Crystal, Symmetry, System, Theory, Remark, Result, lab value
MgCdZnO₃, P6₃mc, -, r²SCAN+rVV10, -, volume 13.1 Å³/atom, -
MgPb₂SSe₂, P3m1, -, PET-OMat-S (machine-learned potential), -, shear modulus (Hill average) 25.33 GPa; Young's modulus (Hill average) 64.98 GPa; elastic constant C11 75.93 GPa; elastic constant C12 33.66 GPa; elastic constant C13 36.92 GPa; elastic constant C33 81.98 GPa, -
PdGeS₄, P2/m, -, HSE06 hybrid DFT, -, calculated band gap 1.01 eV, -
L12 NbZn₃, Pm-3m, -, GGA-PBEsol, -, volume 14.6 Å³/atom, volume = 15.22 Å³/atom (diffraction)
BaSr₂ZnSi₂O₈, P-3m1, biaxially strained by -1.5% in the (11-20) plane, GGA-PBEsol, -, static dielectric constant 21.7, -
Nb₂Ni₃RhAl₆, I4mm, 10 GPa, PET-MAD-S 1.6 (machine-learned potential), -, volume 12.9 Å³/atom, -
Cd₃Zn₂Se₄Te, Cm, 6 GPa, HSE06 hybrid DFT, without LO-TO splitting, highest zone-center phonon frequency 249 cm-1, -
SrThF6, R-3, -, GGA-PBEsol, -, calculated smallest direct gap 6.988 eV, -
Al₂TeSe₄, I4/m, 1 GPa, HSE06 hybrid DFT, -, calculated band gap 2.21 eV, -
InGa₃As₂N₂, Pm, -, r2SCAN meta-GGA, -, density 5.961 g/cm³; mean distance to the nearest neighbour 2.133 Å; lattice constant a 6.074 Å; lattice constant b 3.605 Å; lattice constant c 6.387 Å; β of the conventional cell 91.38 °, -
Sn4Se3S3, P2/m, -, r²SCAN+rVV10, -, density 5.461 g/cm³; mean distance to the nearest neighbour 2.684 Å; lattice constant a 6.789 Å; lattice constant b 3.923 Å; lattice constant c 9.472 Å; β of the conventional cell 103.1 °, -
1T-TaSe₂, -, -1% uniaxial strain parallel to [1-100], rev-vdW-DF2, -, "density of states within about 0.2 eV of the Fermi level 0.518 states/eV per atom; mean Fermi velocity 5.241 10⁵ m/s; energy relative to the unstrained cell 0.916 meV/atom; uniaxial stress, positive in tension -1.333 GPa", -